| Formula | Space group | System | Method | Remark | Result | experiment |
|---|---|---|---|---|---|---|
| Mn1 O3 Sb1 | R3m | -2% biaxial strain parallel to (0001) | DFT-PBEsol | - | volume 12.2 Å³ per atom | - |
| Hg2ZnS3 | C2 | - | DFT-PBE | without LO-TO splitting | top optical phonon 348 cm⁻¹ | - |
| Cr2 O10 P2 Rh1 | P2₁/c | - | PBE+U | - | volume 11.7 Å³ per atom | - |
| Co₅Pt₃Pd₂ intermetallic | P2/m | AFM, alternating (010) planes | DFT-PBEsol | - | net moment 0.00 μB per atom | - |
| cubic perovskite CsCaF3 | Pm-3m | +3% biaxial strain in the (001) plane | DFT-PBE | doubtful | hole mass (harmonic mean over directions) 3.727 m_e | - |
| ordered AlTe₀.₂₅Se₀.₂₅S₀.₅ | P3m1 | - | optB88-vdW | - | mean electron mass 0.48 electron masses | - |
| Ge1 Sb2 Se2 Te2 | Imm2 | - | DFT (LDA) | - | volume 28.5 Å³ per atom | - |
| InNa₃O₂ (indium sodium oxide) | Pmmm | - | revPBE | - | energy of formation -0.94 eV per atom | - |
| Ba3CaMn4O12 | P-3m1 | - | DFT-PBE | not the ground state | mean electron mass 0.68 electron masses | - |
| wurtzite Si₀.₅Ge₀.₅ | - | - | DFT-PBEsol | - | lattice constant a 3.913 Å; lattice constant c 6.463 Å; density 3.904 g/cm³; mean distance to the nearest neighbour 2.401 Å | - |
| cubic GeS | Fm3̄m | - | DFT-r2SCAN | - | volume 19.5 Å³ per atom | GeS (Pnma): volume = 20.54 Å³/atom (diffraction) |
| CaPbZr₂O₆ (calcium lead zirconium oxide) | P4/mmm | - | DFT-PBE | - | energy of formation -2.77 eV per atom | - |
| Fe₂PtPdNi₈ intermetallic | P2/m | - | DFT-PBEsol | - | theoretical band gap 0.00 eV | - |
| CaTi₄S₈ (calcium titanium sulfide) | R3̄m | -2% strain applied along the [112̄0] axis | PET-OMat-S (machine-learned potential) | - | energy relative to the unstrained cell 2.882 meV/atom; uniaxial stress, positive in tension -2.214 GPa | - |
| Mg₂ZnO₃ (magnesium zinc oxide) | P3̄m1 | -3% strain along the [0001] axis, no transverse cell relaxation | rigid-ion Morse (force field) | - | energy relative to the unstrained cell 8.755 meV/atom; uniaxial stress, positive in tension -10.13 GPa | - |
| Cs2ZrF4I2 | P4/mmm | on the lattice of Cs2ZrF4Br2 | RPBE | - | theoretical band gap 0.00 eV | - |
| Cs₂FeCoF₆ (cesium iron cobalt fluoride) | P3̄m1 | - | PBE+U | - | net moment 0.70 μB per atom | - |
| InBAsSb | R3m | - | rev-vdW-DF2 | - | energy of formation 0.15 eV per atom | - |
| Li₄AgInPb₂ intermetallic | R3̄m | - | LDA (VWN) | - | density of states within about 0.2 eV of the Fermi level 0.326 states/eV per atom | - |
| Au3AgSn4 | P2/m | - | DFT-PBEsol | - | theoretical band gap 0.00 eV | - |
| GaAlO₃ (gallium aluminum oxide) | R3c | - | GW (G0W0 from PBE) | - | theoretical band gap 5.73 eV | GaAlO3 (alloy, R-3c): band gap = 6.45 eV (film, XPS energy-loss onset) |
| ordered Hf₀.₅Zr₀.₅GeO₄ | C2/m | +1.5% strain along the [010] axis, no transverse cell relaxation | DFT-PBE | - | mean distance to the nearest neighbour 1.972 Å; shortest distance from Hf to its first shell of neighbours 2.068 Å; longest distance from Hf to its first shell of neighbours 2.116 Å | - |
| CuMg intermetallic | Pm3̄m | [001], [110] shear strain component = +0.75% | DFT-r2SCAN | - | mean distance to the nearest neighbour 2.688 Å; shortest distance from Mg to its first shell of neighbours 2.688 Å; longest distance from Mg to its first shell of neighbours 2.707 Å | - |
| Hf1 Se1 Te1 | - | 2D form | DFT-PBE | - | work function 4.71 eV | - |